| compound | space group | system | theory | remark | result | lab value |
|---|---|---|---|---|---|---|
| ordered Hf0.75Zr0.25O2 | P-42m, tetragonal | - | PBEsol | doubtful | hole eff. mass (directional harmonic avg.) 1.711 m_0 | - |
| CoNiAl2 | P21 | - | r2SCAN | - | cell volume per atom 11.9 Å3/atom | - |
| γ-TiH | P42/mmc | +1.5% biaxial strain in the (001) plane | PBE | - | out-of-plane strain ε_⊥ for the (001) orientation -1.331 % | - |
| tetragonal rutile tin(IV) oxide | - | +3% biaxial strain in the (001) plane | MS2 | - | cell volume per atom 12.6 Å3/atom | unstrained SnO2 (P42/mnm): volume 11.92 Å³/atom (diffraction) |
| Cl6CuInRb2 | Fm-3m, cubic | +2.4% biaxial strain in the (001) plane | PBEsol | - | calculated smallest direct gap 0.420 eV | - |
| ordered Hf0.6Ti0.4N | R-3m, rhombohedral | -1% uniaxial strain along [0001] | PET-OMAD-S (machine-learned potential) | - | ΔE vs. the undeformed cell 0.856 meV/atom; uniaxial stress (tension positive) -2.630 GPa | - |
| C14 Laves phase TiFe2 | P63/mmc | - | PBE | doubtful | magnetization M 0.78 μB per atom | - |
| O5SnW | Amm2, orthorhombic | +2% biaxial strain in the (010) plane | PBEsol | - | ΔE vs. the undeformed cell 13.89 meV/atom; direction-averaged in-plane stress σ_ip (positive for tension) 7.686 GPa | - |